Simulation summary

Within DFT-PBEsol, SnHgSeTe (Pmm2) (+1.5% uniaxial strain along [010]) is found to have a volume of 27.3 Å³/atom. Within DFT (LDA), N3NbTaTi (#12) is found to have a formation energy of -1.89 eV/atom. Al5As2P3 (#160) was studied in TPSS, where its electron effective mass equals 0.32 m_e. Within PBEsol+U, a two-dimensional (2D) nanosheet of CdCl4Ni is found to have a magnetic moment of 0.33 μB/atom. In the lab, InAs (P63mc) shows a highest zone-centre phonon of 217.2 cm⁻¹ (nanostructure, 78 K, Raman scattering). Within GFN1-xTB (tight binding), wurtzite indium arsenide (-1.5% (0001) biaxial strain) (remark: without LO-TO splitting) is found to have a highest zone-center phonon of 239 cm-1. B2Cu2O6Sr (#140) (+2% (100) biaxial strain) was studied in RPBE+U (remark: not the ground state; doubtful), where its magnetic moment equals 0.18 μB/atom. ZnMn2S4 (Fd-3m) was studied in DFT-PBE, where its density equals 4.279 g/cm³, its mean distance to the nearest neighbour equals 2.330 Å, its lattice constant a equals 9.804 Å and its mean distance from the S site to its 4 nearest neighbours equals 2.336 Å. Sn3CGe2 (P3m1) was studied in PET-OMat-S (machine-learned potential), where its lowest optical phonon at the zone centre (negative if imaginary) equals 35.09 cm⁻¹. Within DFT-PBEsol, Sc2CO (P-6m2) is found to have a volume of 13.8 Å³/atom. Within DFT (r2SCAN), Ge2Sb2Te5 (Cm) is found to have a shortest distance from Te to its first shell of neighbours of 2.715 Å and a longest distance from Te to its first shell of neighbours of 3.379 Å. Within PET-OMat-S (machine-learned potential), Ti3Hf2C2N3 (R3m) is found to have a bulk modulus of 251 GPa. GeW (#187) was studied in WC+SOC, where its density of states within about 0.2 eV of the Fermi level equals 0.287 states/eV per atom and its mean Fermi velocity equals 4.621 10⁵ m/s.